{"formula": "Ca3NCl3", "sg": "No. 214", "xc": "r²SCAN", "volume [Å³/atom]": 22.1}
{"formula": "Ca3Zr2O7", "sg": "I4/mmm", "xc": "r²SCAN", "formation energy [eV/atom]": -3.36}
{"formula": "AlScY", "sg": "No. 194", "case": "(10-12) face", "xc": "r²SCAN", "work function [eV]": 3.48}
{"formula": "Zn7Pt4La3", "sg": "No. 71", "case": "(123) face", "xc": "r²SCAN", "surface energy [J/m2]": 1.04}
{"formula": "Bi2SrO6", "sg": "No. 162", "case": "(0001) face", "xc": "r²SCAN", "ionization potential [eV]": 5.60}
{"formula": "Sc3Sb2Te", "sg": "No. 71", "xc": "r²SCAN", "magnetic moment [μB/atom]": 0.00}
{"formula": "Fe2GeO4", "sg": "Fd-3m", "case": "face: (0 0 1), u: Fe 4", "xc": "r2SCAN+U with 4 eV on Fe", "overpotential of oxygen evolution [V]": 1.26, "free energy of the step from OH to O [eV]": 2.49, "free energy of adsorbed OH [eV]": 0.61}
{"formula": "Ti2ZrO6", "sg": "No. 1", "xc": "r2SCAN+U", "shear modulus [GPa]": 71, "Young's modulus [GPa]": 188}
{"formula": "Ni5BaGe3", "sg": "No. 63", "xc": "r²SCAN", "volume [Å³/atom]": 15.5}
{"formula": "ZrTa3C4", "sg": "I4/mmm", "xc": "r²SCAN", "density [g/cm³]": 12.30, "energy above competing phases [meV/atom]": 16, "cohesive energy [eV/atom]": 8.25, "states at Fermi level [per eV per atom]": 0.29}
{"formula": "InCs3As2", "sg": "No. 72", "xc": "HSE06 with spin-orbit coupling", "excess of the least direct gap over the band gap by HSE06 with spin-orbit coupling [eV]": 0.03, "narrowing of HSE06's band gap by spin-orbit coupling [eV]": 0.02}
{"formula": "Co3Mn4", "sg": "No. 148", "case": "(10-11) face", "xc": "r²SCAN", "surface energy [J/m2]": 2.45}
{"formula": "SnIn2ZnEu", "sg": "No. 107", "xc": "r2SCAN+rVV10", "remark": "the magnetic order is undecided", "largest atomic moment [μB]": 6.93, "magnetisation [T]": 0.64, "size of the spin polarisation at Fermi level [%]": 12, "lead of parallel spins over the best other order [meV per magnetic atom]": 1}
{"formula": "hexagonal TbO3H3", "sg": "No. 176", "experimental value": "volume = 8.86 Å³/atom (diffraction)", "xc": "r²SCAN", "volume [Å³/atom]": 8.7}
{"formula": "SnTe", "sg": "No. 62", "experimental value": "SnTe (Fm-3m): volume = 31.11 Å³/atom (diffraction)", "xc": "vdW-DF3-opt2", "volume [Å³/atom]": 31.9}
{"formula": "TiBi2O5", "sg": "No. 36", "case": "neutral point defect V_O", "xc": "r²SCAN", "change of the net moment by a vacancy [μB]": 0.00}
{"formula": "T2-Al2MgC2", "case": "(0001) face", "xc": "r2SCAN+rVV10", "surface energy [J/m2]": 1.53}
{"formula": "FeSbTe", "sg": "No. 14", "case": "no spin", "experimental value": "FeSbTe (arsenopyrite type, P21/c): density = 7.97 g/cm³ (298 K, X-ray density)", "xc": "r²SCAN", "density [g/cm³]": 8.24, "cohesive energy [eV/atom]": 3.14}
{"formula": "Cd7Hg8YO16", "sg": "No. 12", "xc": "HSE06", "computed band gap [eV]": 0.00}
{"formula": "MnCo6Al5", "sg": "Cmmm", "case": "(131) surface", "xc": "r²SCAN", "work function [eV]": 4.33}
{"formula": "K2PbSe2O8", "sg": "No. 166", "xc": "r2SCAN+rVV10", "formation energy [eV/atom]": -1.39}
{"formula": "V6GeSi", "sg": "No. 200", "xc": "PBEsol", "density [g/cm³]": 6.60, "energy above competing phases [meV/atom]": -1, "states at Fermi level [per eV per atom]": 1.69}
{"formula": "HfCrSi", "sg": "Pnma", "case": "(101) surface", "xc": "r²SCAN", "work function [eV]": 3.86}
{"formula": "RuMgLa2O6", "sg": "No. 148", "case": "point defect Al_i", "xc": "r²SCAN", "voltage for one added Al atom [V]": -0.22, "volume that one added Al atom takes up [Å³]": 25.5, "change of the cell's net moment with one Al atom added [μB]": -1}
{"formula": "MnCu4In", "sg": "P63mc", "case": "(20-21) surface", "xc": "r²SCAN", "surface energy [J/m2]": 1.49}
{"formula": "stannite ZnCu2GeS4", "xc": "r²SCAN", "volume [Å³/atom]": 18.5}
{"formula": "CuPt6Pd", "sg": "No. 225", "xc": "r²SCAN", "shear modulus [GPa]": 76, "Young's modulus [GPa]": 208}
{"formula": "Na4SiSe4", "sg": "No. 62", "xc": "r2SCAN+rVV10", "magnetic moment [μB/atom]": 0.00}
{"formula": "Mg2Ru3O8", "sg": "C2/m", "xc": "r²SCAN", "remark": "the magnetic order is undecided", "largest atomic moment [μB]": 1.14, "magnetisation [T]": 0.33, "size of the spin polarisation at Fermi level [%]": 99, "lead of parallel spins over the best other order [meV per magnetic atom]": 2}
{"formula": "Ta2Ca3O8", "sg": "No. 88", "case": "point defect H_i", "xc": "derived from HSE06, and from the study of a defect (r2SCAN, against HSE06's band edges)", "formation energy of H⁺ at hydrogen's donor level [eV]": 1.67}
{"formula": "K3GdBr6", "sg": "C2", "case": "(001) surface", "xc": "r2SCAN+rVV10", "surface energy [J/m2]": 0.16}
{"formula": "Cu2HgSnTe4", "sg": "I-42m", "case": "(001) surface", "xc": "r²SCAN", "adsorption energy of whole NH3 in r2SCAN [eV]": -0.57}